DFT results

Task: estimate the an estimate of Ce³⁺'s light (r²SCAN+U ΔSCF and a learned potential's force constants) result for the barium hafnium oxide Ba₄HfO₆ (R3̄c).
Answer: estimated Ce³⁺ Stokes shift 0.36 eV and estimated bandwidth of each component of the Ce³⁺ emission doublet at 300 K 246 meV

Q: What does r²SCAN+rVV10 give for the (0001) surface of PbSi₄Te₄Se (R3m) (remark: may be polar)?
A: The surface formation energy is 0.35 J m-2.

Q: What does PBEsol give for the zinc hafnium nitride ZnHf₄N₃ (P6₃/mmc)?
A: The G is 111 GPa and the tensile modulus is 281 GPa.

Q: What does r²SCAN give for ordered In₀.₈₇₅Al₀.₁₂₅Sb (F4̄3m)?
A: The atomic volume is 34.4 Å³/atom.

Task: estimate the r²SCAN+rVV10 result for the (010) surface of CdCu₂SiSe₄ (Pmn2₁).
Answer: E_vac − E_VBM 5.10 eV

Task: estimate the r²SCAN result for intermetallic ScMnOs (Cmcm).
Answer: atomic volume 16.2 Å³/atom

Q: What does LDA give for intermetallic Hf₃Ir (I4̄2m) (compare: mixture)?
A: The V0 (LDA) is 19.02 Å³/atom, the energy of formation ΔEf (DFT-LDA) is -0.538 eV/atom and the largest atomic magnetic moment in the local density approximation is 0.00 μB.

Task: estimate the HSE06 result for thiospinel CoRh2S4 (Fd-3m).
Answer: theoretical bandgap 1.43 eV

Task: estimate the an optimally tuned hybrid (PBE-based, with a spin-orbit correction) result for the calcium mercury oxide CaHgO₂ (R3̄m).
Answer: min. direct gap minus Eg (optimally tuned hybrid DFT) 0.45 eV

Q: What does r²SCAN+rVV10 give for SiTeS (P1̄)?
A: The magnetic moment per atom is 0.00 μB/atom.

Task: estimate the r²SCAN result for the zirconium tantalum carbide Zr₃Ta₂C₅ (R3̄m).
Answer: magnetic moment per atom 0.00 μB/atom

Q: What does r²SCAN give for the (001) surface of BiPr₃O₄Br₄ (P4mm)?
A: The surface formation energy is 0.09 J m-2.

Q: What does PBEsol give for the (310) surface of intermetallic VCr (Pm3̄m) (spin-restricted)?
A: The work function φ is 3.98 eV.

Q: What does r²SCAN+rVV10 give for the (001) surface of CdSnAsP (I212121) (remark: about 0.5 eV less on a face of like energy)?
A: The semilocal electron affinity χ = E_vac − EC is 4.58 eV and the semilocal ionization energy is 5.12 eV.

Task: estimate the r²SCAN, for its lowest face result for Y2O2(O2) (C2/m).
Answer: surface energy 0.99 J m-2 and ionisation energy (IE) for this crystal face 5.34 eV

Q: What does r²SCAN give for the hafnium niobium boride HfNbB₃ (Cmcm)?
A: The enthalpy of formation is -0.98 eV/atom.

Q: What does r²SCAN give for the iron rhodium germanide Fe₃Rh₄Ge (Im3̄m)?
A: The theoretical bandgap is 0.00 eV.

Q: What does r²SCAN give for Hf2Rh3In2 (R3m)?
A: The bulk modulus K is 160 GPa.

Q: What does r²SCAN+rVV10 give for the (0001) surface of BiGeTe₃ (R3̄) (against: InP)?
A: The semilocal ionization energy is 5.01 eV and the semilocal electron affinity χ = E_vac − EC is 4.38 eV.

Task: estimate the r²SCAN result for intermetallic Ta₂₄NbW₇ (Fm3̄m).
Answer: G 67 GPa and tensile modulus 184 GPa

Task: estimate the r²SCAN result for P-AuBr.
Answer: r2SCAN-calculated ε_inf 5.76

Q: What does r²SCAN give for the zirconium cadmium nitride Zr₂CdN (P6₃/mmc)?
A: The G is 76 GPa and the tensile modulus is 190 GPa.

Q: What does r²SCAN+rVV10 give for the (110) surface of Sc4Sb3 (I-43d)?
A: The surface formation energy is 1.22 J m-2.

Q: What does r²SCAN give for intermetallic SrCu₄Zn₈ (I4/mmm)?
A: The magnetic moment per atom is 0.00 μB/atom.

Task: estimate the r²SCAN+rVV10 result for InCd₃SbTe₃ (R3m).
Answer: enthalpy of formation -0.39 eV/atom

Q: What does r²SCAN+rVV10 give for Ca3ZnO (Imma)?
A: The volumetric mass density is 3.06 g cm⁻³, the formation energy ΔEcp relative to the most competing phases is 52 meV per atom, the cohesion energy is 3.59 eV/atom and the density of states at the Fermi level is 0.55 per eV per atom.

Task: estimate the r²SCAN+rVV10 result for the barium antimonide BaSb₂ (P2₁/m).
Answer: minimum site-exchange energy of two unlike atoms 2.24 eV

Task: estimate the r²SCAN+rVV10 result for the barium lanthanum aluminum oxide BaLaAlO₄ (P2₁2₁2₁).
Answer: G 58 GPa and tensile modulus 149 GPa

Task: estimate the r²SCAN+rVV10 result for the (010) surface of scandium bismuth telluride Sc₄Bi₃Te (Cmmm).
Answer: surface formation energy 0.65 J m-2

Q: What does r²SCAN give for the (102) surface of Sc2NiSi3 (Amm2) (no spin) (remark: perhaps lowered by a distortion)?
A: The surface formation energy is 0.14 J m-2.

Q: What does r²SCAN+rVV10 give for the cesium gold tin telluride CsAuSnTe₃ (C2/m)?
A: The volumetric mass density is 5.90 g cm⁻³, the formation energy ΔEcp relative to the most competing phases is 15 meV per atom and the cohesion energy is 3.07 eV/atom.

Task: estimate the HSE06 result for Tl₂SiSe₃ (P1̄).
Answer: theoretical minimum direct energy gap 2.41 eV and theoretical Eg (with SOC) 2.12 eV
Measurements on Tl2SiSe3 (phase not stated) find a band gap of 2.1 eV.